Simulation summary

crystal; space group; case; experimental value; functional; calculated minimum vertical band gap [eV]
rhombohedral ordered Cd0.6Zn0.4Se; R3m; +1.5% (11-20) biaxial strain, out-of-plane dimension fixed; Cd0.6Zn0.4Se (alloy, hexagonal wurtzite, P63mc): band gap = 2.2 eV (film, 300 K, optical transmission); DFT-r2SCAN; 0.995
orthorhombic ordered Sn0.5Si0.5O2; Cmmm; at p = 8 GPa; -; DFT-PBEsol; 2.456
tetragonal AlLuN2; I41/amd; keeping the YAlN2 lattice; -; revPBE; 1.268
orthorhombic ZnCl2; Pnnm; -; -; HSE06@PBE; 4.748
rhombohedral ZrSiC2; R3m; ε = +2.25% along [0001], all other strain components zero; -; HSE06@PBE; 1.785
monoclinic ZnSiO3; C2/m; -; -; HSE06@PBE; 4.841
CsCu2I3; Cmcm; -; -; DFT-HSE06; 3.503
hexagonal In2BaP2; P63/mmc; -; -; HSE06@PBE; 0.744
Zn2Sn3O8; C2/m; at 4.5 GPa; -; PBE0@PBE; 4.132
orthorhombic ZrCuKS3; Cmcm; +2% (100) biaxial strain, out-of-plane dimension fixed; unstrained ZrCuKS3 (Cmcm): band gap = 1.4 eV (powder, diffuse reflectance); DFT (LDA); 0.456
cubic AlLaO3; Pm-3m; -; AlLaO3 (perovskite, R-3c): band gap = 5.6 eV; PW91; 3.641
monoclinic Mo2WS6; Cm; +1.5% [010] uniaxial strain; -; LAK; 1.381